DFT results

GGA-PBEsol gives Ca2Pd2Pt2As3 (space group I-4m2) an isochoric thermal pressure coefficient γ_V at 300 K calculated with PBEsol of 3.19 MPa/K.
HSE06 gives MgLi₄Sb₂ (space group R3̄m, rhombohedral) a computed energy gap of 0.54 eV.
r²SCAN gives ZnCuSeBr (space group P3m1, trigonal) a magnetization M of 0.00 Bohr magnetons per atom.
GGA-PBEsol predicts that SnPb (space group P4/mmm, tetragonal) has a formation energy per atom of 0.02 eV/atom.
r2SCAN+rVV10 gives cubic perovskite rubidium calcium trichloride a mass density of 2.54 g/cm³, an E_hull (compound itself excluded from the hull) of 22 meV/atom and a cohesion energy of 4.02 eV/atom.
r²SCAN predicts that Sn₄PtPd (space group P4/mmm, tetragonal) has a formation energy per atom of -0.39 eV/atom.
r²SCAN predicts that NbTi₄C₄N (space group C2/m, monoclinic) has a mass density of 5.62 g/cm³, an E_hull (compound itself excluded from the hull) of 4 meV/atom, a cohesion energy of 7.18 eV/atom and a D(E_F) of 0.28 per eV per atom.
vdW-DF3-opt2 gives WLiN₂H₂ (space group P3m1, trigonal) a formation energy per atom of -0.60 eV/atom.
HSE06 predicts that Pt₄Se₂SCl₂ (space group I4̄m2, tetragonal) has a computed energy gap of 1.70 eV.
r²SCAN predicts that B2 YIn (space group Pm-3m) has an atomic volume of 26.5 A^3/atom. When it is measured, the volume is 27.65 Å³/atom (diffraction).
r²SCAN predicts that V2HO (space group R-3m) has an atomic volume of 8.3 A^3/atom.
r²SCAN predicts that LiCdSb (space group F-43m) has an atomic volume of 22.0 A^3/atom.
PET-OMat, Reuss's bound at 300 K (on a structure that the potential relaxed and DFT didn't) predicts that RuPrC₂ (space group Amm2, orthorhombic) has a K_R (300 K, MLIP) of 168 GPa.
r²SCAN gives Bi₂AgNa₅ (space group P6̄m2, hexagonal) a mass density of 4.65 g/cm³, an E_hull (compound itself excluded from the hull) of 30 meV/atom, a cohesion energy of 2.01 eV/atom and a D(E_F) of 0.01 per eV per atom.
Boltzmann equation in r2SCAN predicts that ordered Ge₀.₅Si₂.₅P₂ (space group C2/m, monoclinic) (temperature: 300) has a lattice thermal conductivity (κ_xx + κ_yy + κ_zz)/3 at 300 K (r2SCAN, BTE) of 33.96 W m-1 K-1.
r2SCAN+rVV10 gives ordered In₀.₅Ga₀.₅Br₂ (space group Pnna, orthorhombic) a formation energy per atom of -0.90 eV/atom.
r2SCAN+rVV10 gives Hf₂GaSr₂N₅ (space group P3m1, trigonal) a mass density of 8.17 g/cm³ and a cohesion energy of 5.86 eV/atom.
r2SCAN+rVV10 predicts that Ba₄KAs₃O (space group I4/mcm, tetragonal) has a magnetization M of 0.00 Bohr magnetons per atom.
HSE06 gives MgLaGeH (space group P4/nmm, tetragonal) a magnetization M of 0.00 Bohr magnetons per atom.
r2SCAN+rVV10 gives Cd₂Cs₃Cl₇ (space group I4/mmm, tetragonal) an atomic volume of 31.0 A^3/atom.
r2SCAN+rVV10 with independent particles and r2SCAN+rVV10's gap, at 2000 nm gives HgYKTe₃ (space group Cmcm, orthorhombic) (gap: own, wavelength: 2000, thickness: 500) an index of refraction at λ = 2000 nm (if hν is below the direct bandgap) of 2.90 and a birefringence Δn at 2000 nm for a photon energy below the direct gap of 0.229.
r2SCAN with the coupling to phonons gives In₂Rh₃Se₂ (space group R3̄m, rhombohedral) a γ (r2SCAN) of 11.73 mJ/(mol K²).
r²SCAN predicts that ZrP₃ (space group Pnma, orthorhombic) has a mass density of 4.55 g/cm³, a cohesion energy of 4.58 eV/atom and a D(E_F) of 0.352 per eV per atom.
r2SCAN, from the optical spectrum gives Bi₂LiO₅ (space group C2/c, monoclinic) a Drude plasma frequency of 2.09 eV.